Calculated properties

When TiSiO4 (space group Cmmm) is calculated with GW (G₀W₀@PBE), the calculated band gap is 2.79 eV. We ran r2SCAN meta-GGA on InAl$_3$N$_4$ (space group Pm-3m) and found that its volume is 9.6 Å³ per atom. We ran DFT-LDA on GaBAsSb (space group P3m1) (remark: without LO-TO splitting) and found that its top optical phonon is 722 cm⁻¹. We ran rigid-ion Morse (force field) on beta-quartz germania (remark: without LO-TO splitting) and found that its top optical phonon is 1048 cm⁻¹. When GeO2 (rutile-type, P42/mnm) is measured, the highest zone-centre phonon is 873 cm⁻¹ (300 K, micro-Raman spectroscopy). When Pb$_2$SeS (space group P-4m2) is calculated with DFT (PBEsol) (remark: doubtful: the gap is so narrow that the bands may be inverted), the mean electron mass is 0.44 electron masses. We ran HSE06 hybrid DFT on ZrSnS4 (space group Pc) and found that its calculated band gap is 0.89 eV. When Cd3InPAs2 (space group P-6m2) is calculated with DFT (PBE), the density is 5.808 g/cm³, the mean distance to the nearest neighbour is 2.693 Å, the lattice constant a is 4.304 Å, the lattice constant c is 11.28 Å and the mean distance from the Cd site to its first shell of neighbours is 2.673 Å. We ran HSE06@PBE on Ba2SrPbHf4O12 (space group I4/mmm) (-0.8% uniaxial strain along [100]) and found that its calculated smallest direct gap is 5.542 eV. When rock salt zirconium carbide is calculated with DFT (PBE), the volume is 13.1 Å³ per atom. Experimentally, it has a volume of 12.98 Å³/atom (298 K, diffraction). When Zn$_2$SSe (space group P3m1) ((0001) biaxial strain, ε$_∥$ = +1.6%, ε$_⊥$ = 0) is calculated with DFT (PBEsol), the mean electron mass is 0.13 electron masses. We ran HSE03 on barium hydride chloride (space group P6$_3$/mmc) (in the SrHCl lattice) and found that its calculated band gap is 3.82 eV. We ran DFT (PBEsol) on GaW$_4$S$_8$ (space group F-43m) ((001) biaxial strain, ε = +0.75%) (remark: doubtful: the average over energy may be far from the value at the Fermi level itself, and can even change the other way) and found that its density of states within about 0.4 eV of the Fermi level is 0.374 states/eV per atom. When Nb4Pd3P8 (space group P-4m2) (at 3 GPa) is calculated with DFT (PBE), the volume is 15.1 Å³ per atom. We ran DFT-LDA on SnWO5 (space group Pm) (remark: doubtful) and found that its hole mass (harmonic mean over directions) is 2.148 m_e. When ZrAl (space group P4/mmm) is calculated with DFT (PBE), the volume is 19.3 Å³ per atom. We ran HSE06@PBE on cesium selenide (space group P6$_3$/mmc) (0.5 GPa) and found that its calculated smallest direct gap is 2.862 eV. We ran DFT (PBE) on TaGa (space group Cmmm) (uniaxial [010] strain of +3%, laterally clamped) and found that its lowest optical phonon at the zone centre (negative if imaginary) is 17.80 cm⁻¹. When orthorhombic germanium monosulfide (space group Pnma) ((100) biaxial strain, ε = -1.5%) is calculated with GLLB-SC, the hole mass (harmonic mean over directions) is 0.565 m_e. In the lab, unstrained GeS (orthorhombic layered, Pnma) shows a hole mass of 2.44 m_e (along c, 77 K, ARPES). We ran revPBE on AlFe$_2$V (space group Fm-3m) and found that its volume is 11.9 Å³ per atom. We ran rev-vdW-DF2 on ReMoSe$_4$ (space group Cm) and found that its calculated band gap is 0.00 eV. We ran WC on hcp vanadium (space group P6$_3$/mmc) and found that its density of states within about 0.2 eV of the Fermi level is 1.728 states/eV per atom. When bismuth scandate (space group Pnma) (-3% strain applied along the [100] axis) is calculated with DFT (PBEsol) (remark: doubtful), the hole mass (harmonic mean over directions) is 1.843 m_e. We ran DFT (PBEsol) on BST50 (space group Cm) ((010) biaxial strain, ε = +1.6%) and found that its volume is 12.6 Å³ per atom. When TiZrHfSe$_6$ (space group R3) is calculated with rSCAN (remark: doubtful: so small a gap may close between the k-points), the calculated band gap is 0.06 eV.